First-principles data

Within PBEsol, Ag2Mn in P4/nmm (remark: not the ground state) is found to have an elastic constant C33 of 147.8 GPa, an elastic constant C44 of 63.09 GPa, a largest spin moment on one atom of 3.232 μB, a Poisson's ratio (Hill average) of 0.325, a longitudinal speed of sound in a polycrystal of 4.351 km/s and a transverse speed of sound in a polycrystal of 2.216 km/s. Within r2SCAN, Li3VO4 in I-42m (remark: without LO-TO splitting) is found to have a top optical phonon of 839 cm⁻¹. When Li3VO4 (Pmn21) is measured, the highest zone-centre phonon is 884 cm⁻¹ (powder, infrared absorption). Cu2GaMn in Fm-3m was studied in PET-OMat-S (machine-learned potential), where its bulk modulus equals 122 GPa. Within r2SCAN, CaCl3PZn2 in Pm is found to have a lowest optical phonon at the zone centre (negative if imaginary) of 50.63 cm⁻¹. Al2In3N3P2 in R3m was studied in HISS, where its calculated band gap equals 0.0 eV. AsGa3N4 in R3m was studied in PET-OMat-S (machine-learned potential), where its lowest optical phonon at the zone centre (negative if imaginary) equals 45.15 cm⁻¹. Br5ClCs2InNa in I4mm was studied in LDA, where its energy of mixing from Cs2NaInCl6 and Cs2NaInBr6 in the Fm-3m structure equals 2.505 meV/atom. zinc sulphide in R3m ((0001) plane strained biaxially by +1.5%) was studied in PBEsol, where its volume equals 20 Å³ per atom. Experiment gives unstrained ZnS (4-layer polytype, P63mc) a volume of 19.81 Å³/atom (diffraction). AgCu2InSe4 in I-42m was studied in r2SCAN, where its density of states within about 0.2 eV of the Fermi level equals 0.676 states/eV per atom. Within AM05, MnCo4Cd2In in Pmmm (on the lattice of MnCo4Al2In) is found to have a density of states within about 0.2 eV of the Fermi level of 1.018 states/eV per atom, a spin polarisation near the Fermi level of -10.33 % and a largest spin moment on one atom of 2.631 μB. Within EAM (force field), Au3Pd5Pt4 in Cm is found to have a volume of 15 Å³ per atom. BaCaMo4O8 in Amm2 was studied in PET-OMat-S (machine-learned potential) (remark: doubtful: it relaxed to a cell whose proportions differ from the given one's by over 8%), where its shear modulus (Hill average) equals 62.32 GPa, its Young's modulus (Hill average) equals 161.7 GPa, its highest zone-centre vibration of the computed cell equals 590.8 cm⁻¹, its energy of mixing from CaMo2O4 and BaMo2O4 in the Cmcm structure equals 6.723 meV/atom, its Poisson's ratio (Hill average) equals 0.297 and its longitudinal speed of sound in a polycrystal equals 5.976 km/s. Bi3ClO4 in P4/mmm (same cell size and shape as Bi3O4Br) was studied in HSE06, where its calculated smallest direct gap equals 2.641 eV. Within PBEsol, Ga4In2P3Sb3 in P3m1 is found to have a volume of 26 Å³ per atom. Within PET-OMAD-S (machine-learned potential), ordered Sc0.5Ga0.5N in Cm (uniaxial strain ε = +1% along [010]) is found to have a lowest optical phonon at the zone centre (negative if imaginary) of 134.0 cm⁻¹. Sn2GeSi7 in Imm2 was studied in PBEsol, where its shear modulus (Hill average) equals 47.07 GPa, its Young's modulus (Hill average) equals 117.3 GPa, its Poisson's ratio (Hill average) equals 0.246, its Vickers hardness (empirical estimate) equals 7.108 GPa, its longitudinal speed of sound in a polycrystal equals 6.153 km/s and its transverse speed of sound in a polycrystal equals 3.573 km/s. ordered In0.6Ga0.4As in R3m was studied in PBEsol (remark: without LO-TO splitting), where its top optical phonon equals 254 cm⁻¹. When In0.6Ga0.4As (alloy, F-43m) is measured, the highest zone-centre phonon is 255 cm⁻¹ (far-infrared reflectivity). Within PBEsol, CaGe4Ir4Sr in Cmmm ((001) plane strained biaxially by +1%) is found to have a lowest optical phonon at the zone centre (negative if imaginary) of 74.70 cm⁻¹. Mg2PdSc2 in I4/mmm was studied in r2SCAN, where its volume equals 21 Å³ per atom. Ta5NbN10 in Amm2 was studied in PBEsol, where its hole mass (harmonic mean over directions) equals 0.527 m_e, its shear modulus (Hill average) equals 100.2 GPa, its Young's modulus (Hill average) equals 265.6 GPa, its highest zone-centre vibration of the computed cell equals 875.4 cm⁻¹, its energy of mixing from Ta3N5 and Nb3N5 in the Cmcm structure equals 1.476 meV/atom and its Poisson's ratio (Hill average) equals 0.325. Ru5Si in Cmmm was studied in optB88-vdW (remark: doubtful: it includes the strain energy of another functional's geometry), where its energy of formation equals 0.1 eV per atom. Within r2SCAN, V4WCr in P4/mmm is found to have a lowest optical phonon at the zone centre (negative if imaginary) of -48.22 cm⁻¹. Within PBEsol, Ag2BaY in P4/mmm is found to have a density of states within about 0.4 eV of the Fermi level of 0.795 states/eV per atom. As4GeSiZn2 in I-42m was studied in r2SCAN+rVV10, where its volume equals 22 Å³ per atom.